{"compound": "Pt3Ir4Fe2", "space_group": "#12", "method": "PBEsol+DMFT", "remark": "not the ground state", "largest lasting magnetic moment of any d shell in the paramagnetic regime [μ_B]": 2.153, "largest instantaneous d-electron local moment [μ_B]": 2.558}
{"compound": "Sn", "space_group": "P43212", "method": "PBEsol", "R at 589 nm [%]": 68.13, "n at 589 nm": 4.007, "optical constant k at λ = 589 nm": 5.022, "n at 193 nm": 0.439, "optical constant k at λ = 193 nm": 2.078, "experiment": "Sn (I41/amd): refractive index = 1.48 (at 589 nm, reflected light polarization)"}
{"compound": "Pd3Ta(001) surface", "space_group": "#11", "system": "9.0 Å thick film", "method": "PBEsol", "work function Φ [eV]": 4.92}
{"compound": "Mo3Nb2Ta", "space_group": "#65", "method": "r2SCAN+rVV10", "density of electronic states g(E) within roughly 0.4 eV on either side of the Fermi level [states/eV per atom]": 0.732}
{"compound": "Ta2Cd2O7", "space_group": "#227", "method": "MACE-MPA-0+D3(BJ) (machine-learned potential)", "V/N [Å³/atom]": 13.0, "experiment": "volume = 12.71 Å³/atom (diffraction)"}
{"compound": "NbTi8(110) surface", "space_group": "#139", "system": "6.1 Å thick film", "method": "PBEsol", "density of electronic states g(E) within roughly 0.2 eV on either side of the Fermi level [states/eV per atom]": 2.035}
{"compound": "ordered InSe0.5S0.5", "space_group": "#44", "system": "2D form, 2L", "method": "HISS", "electron affinity (EA) [eV]": 4.27}
{"compound": "ordered Mg0.5Zn0.5Ga3", "space_group": "#123", "system": "neutral Mg-site vacancy (V(Mg)), supercell of 32 atoms", "method": "HSEsol", "density of electronic states g(E) within roughly 0.4 eV on either side of the Fermi level [states/eV per atom]": 0.331}
{"compound": "V2MoPd", "space_group": "P4/mmm", "method": "HSE06", "density of electronic states g(E) within roughly 0.2 eV on either side of the Fermi level [states/eV per atom]": 0.893, "mean carrier speed at the Fermi energy [10⁵ m/s]": 3.422}
{"compound": "Ga3BNAs3(010) surface", "space_group": "#8", "system": "9.1 Å thick film", "method": "r2SCAN+rVV10", "remark": "doubtful: it includes the strain energy of another functional's geometry", "surface energy σ [J/m2]": 0.44}
{"compound": "Rh6Mg2C", "space_group": "#225", "system": "Ge substitutional on C (Ge(C)), 1 in every 4 substituted", "method": "HSE06", "substitution energy E_sub [eV]": 1.65}
{"compound": "NiRh2Ti", "space_group": "#123", "system": "neutral Ni-on-Ti antisite (Ni(Ti)), supercell of 32 atoms", "method": "PBEsol", "density of electronic states g(E) within roughly 0.4 eV on either side of the Fermi level [states/eV per atom]": 1.061, "spin polarization around the Fermi energy [%]": -2.40, "total spin moment ms of the cell [μ_B]": 1.395, "maximum local spin moment [μ_B]": 0.472}
{"compound": "La2RbCsO4", "space_group": "#187", "system": "neutral Rb-on-Cs antisite (Rb(Cs)), supercell of 32 atoms", "method": "r2SCAN", "average nearest-neighbor outward relaxation at the defect site [angstrom]": -0.036, "max. displacement of host atoms [angstrom]": 0.038}
{"compound": "Sn2HfSe6", "space_group": "#148", "system": "2D form, 1L nanosheet", "method": "LDA", "theoretical direct gap Eg,dir [eV]": 0.583}
{"compound": "RuZr5", "space_group": "#12", "method": "r2SCAN+SOC", "density of electronic states g(E) within roughly 0.4 eV on either side of the Fermi level [states/eV per atom]": 1.086}
{"compound": "SrIrGaO6", "space_group": "P312", "system": "(11-20) surface, 5.1 Å film", "method": "LDA", "electron affinity (EA) [eV]": 5.41}
{"compound": "AuCuB2S4", "space_group": "#1", "method": "mBJ", "harmonic mean of the directional hole effective masses [mₑ]": 1.358}
{"compound": "ZrY2Sb3", "space_group": "#139", "system": "Bi substitutional on Sb (Bi(Sb)) (next to 2 Y and 4 Zr), 1 in every 15 substituted", "method": "r2SCAN", "density of electronic states g(E) within roughly 0.4 eV on either side of the Fermi level [states/eV per atom]": 0.364}
{"compound": "Ta2ZrGe6", "space_group": "#21", "method": "MS-B86bl", "theoretical energy band gap [eV]": 0.00}
{"compound": "NbYO4(010) surface", "space_group": "#13", "system": "5.4 Å thick film", "method": "MACE-MPA-0 (machine-learned potential)", "surface energy σ [J/m2]": 1.06}
{"compound": "Bi2Pb2S5", "space_group": "#164", "method": "rev-vdW-DF2", "theoretical energy band gap [eV]": 0.70}
{"compound": "Ga4CuNi2Y", "space_group": "#166", "method": "r2SCAN", "density of electronic states g(E) within roughly 0.2 eV on either side of the Fermi level [states/eV per atom]": 0.420}
{"compound": "BiMnCuSe3(100) surface", "space_group": "#11", "system": "15.1 Å thick film", "method": "r2SCAN+rVV10", "remark": "not the ground state", "maximum local spin moment [μ_B]": 4.447}
{"compound": "SiBiTe3", "space_group": "#162", "system": "2D form, 2L", "method": "rVV10", "cleavage energy [J/m2]": 0.36}